Simulation summary

compound, space group, theory, remark, bulk over shear modulus, longitudinal sound speed [km/s], transverse sound speed [km/s], mean sound speed [km/s], Debye temperature [K], minimum lattice thermal conductivity [W/(m K)], measured
V2O3F, "Cmcm, no. 63", r²SCAN+U, -, 2.34, 7.18, 3.75, 4.19, 565, 1.7, -
Sc3TiRh4, P4/mmm, DFT (r2SCAN), "metallic, and in good metals electrons carry most of the heat", 3.55, 5.28, 2.39, 2.70, 318, 0.88, -
Nb4CoNi, "P4/mcc, no. 124", DFT (r2SCAN), "metallic, and in good metals electrons carry most of the heat", 3.41, 5.72, 2.63, 2.96, 353, 0.98, -
Sc2Pd3Al, "P-3m1, no. 164", DFT (r2SCAN), "metallic, and in good metals electrons carry most of the heat", 3.61, 5.02, 2.26, 2.55, 297, 0.82, -
Sr2RhO4 (distrontium rhodate), "I41/acd, no. 142", DFT (r2SCAN), -, 2.25, 5.94, 3.14, 3.51, 437, 1.2, "Debye temperature = 440 K (roughly, from the low-temperature heat capacity, on a single crystal)"
LaRuIn, "C2/m, no. 12", DFT (r2SCAN), "metallic, and in good metals electrons carry most of the heat", 2.32, 3.66, 1.91, 2.14, 221, 0.50, -
Sr3Sc2O5Te, "P4/mmm, no. 123", DFT (r2SCAN), -, 1.80, 5.63, 3.18, 3.54, 407, 1.0, -
La9MgIn2, "P4/mmm, no. 123", DFT (r2SCAN), "metallic, and in good metals electrons carry most of the heat", 1.60, 3.13, 1.83, 2.03, 188, 0.37, -